First-principles data

| compound | space group | system | experimental value | method | remark | calculated band gap [eV] |
|---|---|---|---|---|---|---|
| BiTl2FeO6 | R3 | - | - | r2SCAN | not the ground state; doubtful: two programs disagree under PBEsol | 0.67 |
| CuAgTlAlS4 | I-4 | - | - | LMBJ | - | 0.73 |
| Ca4BiTe2Br | I4/mmm | - | - | r2SCANh | - | 1.96 |
| Ti2TaSn | P4_2/mmc | +2% biaxial strain in the (001) plane | - | HSE06 | - | 0.00 |
| Rb2CaSe2O8 | R-3m | -2.25% biaxial strain in the (0001) plane | - | GLLB-SC | - | 7.29 |
| Ti5Mo4Fe | P4/mmm | - | - | LDA | - | 0.00 |
| C16H8Br8GaS4Se8 | C2/c | - | - | r2SCAN+D3(BJ) | - | 0.00 |
| Zr6AlSi | P-6m2 | - | - | vdW-DF3-opt2 | - | 0.00 |
| Be2Zn3S5 | R3m | +2.4% uniaxial strain along [0001], other dimensions held | - | r2SCAN | - | 3.13 |
| Ge2S2SeTe | Cm | - | - | rev-vdW-DF2 | - | 0.00 |
| Sn4Se3Te | - | 2D form, on the lattice of Ge4Se3Te | - | GW (G0W0@r2SCAN) | doubtful: the cells may differ in a second way, such as a distortion that only some of them made, so their differences needn't come from the stated change | 0.68 |
| TaO2 | Fm-3m | - | TaO2 (P42/mnm): band gap = 0.3 eV (film, spectroscopic ellipsometry) | MS2 | - | 0.00 |
| Lu2SSe2 | C2 | - | - | PBEsol+D3(BJ) | - | 1.09 |
| HfVSnS6 | P3m1 | spins ferromagnetic | - | LDA | - | 0.00 |
| CoPdAs | Pnma | - | - | LDA | - | 0.00 |
| Sn2ZrGe3Se12 | P1 | - | - | TPSSh | - | 1.89 |
| Rh4CuAl5 | P4/mmm | -2.4% biaxial strain in the (001) plane | - | HSEsol | - | 0.00 |
| Ba2Lu2O5 | C2/m | - | - | RS-DDH | - | 5.38 |
| LiSe | P6_3/mmc | - | - | HSE06 | - | 1.10 |
| InAl3Sb2As2 | R3m | -2.25% biaxial strain in the (0001) plane | - | HSE06 | - | 0.36 |
| AgSeO2F | P2_1/m | - | - | SOGGA11 | - | 1.98 |
| FeSn4 | P4/mcc | +1.5% biaxial strain in the (001) plane | - | optB88-vdW | - | 0.00 |
| RuSe4 | C2/m | +3% biaxial strain in the (001) plane, other dimensions held | - | OFR2 | - | 0.00 |
| In5CN4 | I4/m | - | - | r2SCAN | - | 0.00 |